Computed values

1. GaAsO₄ (Imma, orthorhombic): DFT-HSE06 volume per atom 13 Å³ per atom [observed: GaAsO4 (P3121): volume 13.63 Å³/atom (293 K, diffraction)]
2. Ti₄SiB₆ (P6̄m2, hexagonal): DFT-r2SCAN magnetic moment per atom 0.0 Bohr magnetons per atom
3. CsAlO(TeO3) (Cmc21): DFT-r2SCAN E_f -2.1 eV/atom
4. TiNb₂Se₆ (P3̄m1, trigonal): r2SCAN+rVV10 incompressibility 42 GPa
5. W₂Mo₇Se₅S₆₁ (P1, triclinic): HSE06+D3 magnetic moment per atom 0.0 Bohr magnetons per atom
6. Cs6Pb5InBr18 (P-1), (01-2) surface: r2SCAN+rVV10 (remark: perhaps lowered by a distortion) surface energy per unit area 0.2 J/m^2
7. CdTeI₆ (R3, rhombohedral): DFT-HSE06 calculated band-gap energy 2.5 eV
8. PdAu₁₇Al₃₆ (P4/mmm, tetragonal): DFT-r2SCAN E_f -0.5 eV/atom
9. Cu₄(SeO₃)(SeO₄)₃ (Pm, monoclinic): r2SCAN+U+rVV10 maximum local moment m_max 0.73 Bohr magnetons, Js 0.00 T, min(E_non-FM) − EFM -5.9 meV per magnetic atom
10. Li₃BiZn₂O₆ (C2/m, monoclinic): DFT-r2SCAN mass density 6.29 g/cc, energy above the convex hull of competing phases 18 meV/atom, cohesive energy of the solid 3.89 eV/atom
11. V₂₄CuB₃₅ (Amm2, orthorhombic), no spin: DFT-r2SCAN mass density 5.51 g/cc, cohesive energy of the solid 6.34 eV/atom, density of states at the Fermi level 0.413 per eV per atom
12. Ta₂MnAl₃ (P6₃/mmc, hexagonal), (101̄0) surface: DFT-r2SCAN E_vac − EF 4.2 eV